Simulation summary

Al$_4$As$_3$N [P$\bar{4}$3m] was studied in PET-OMAD-S (machine-learned potential), where its bulk modulus equals 89 GPa.
Within DFT-PBEsol, MoNTi [R3m] is found to have a bulk modulus of 245 GPa.
Within DFT-PBEsol, B1 SeSr is found to have a bulk modulus of 46 GPa. When SeSr (Fm-3m) is measured, the bulk modulus is 45.2 GPa (powder).
Within DFT-PBEsol, BaCd [R$\bar{3}$m] is found to have a bulk modulus of 24 GPa.
Si$_3$Sn [Fmm2] (+1% biaxial strain in the (001) plane) was studied in DFT-PBEsol, where its bulk modulus equals 66 GPa.
γ-CuI [F-43m] was studied in DFT-PBEsol, where its bulk modulus equals 49 GPa. Experiment gives it a bulk modulus of 36.6 GPa (powder, high-pressure neutron diffraction).
N$_3$Ta$_2$V [P$\bar{6}$2m] was studied in DFT-r2SCAN, where its bulk modulus equals 325 GPa.
Within DFT-PBEsol, B2 YMg [Pm-3m] is found to have a bulk modulus of 43 GPa. In the lab, YMg (Pm-3m) shows a bulk modulus of 42 GPa (Voigt average from measured stiffnesses).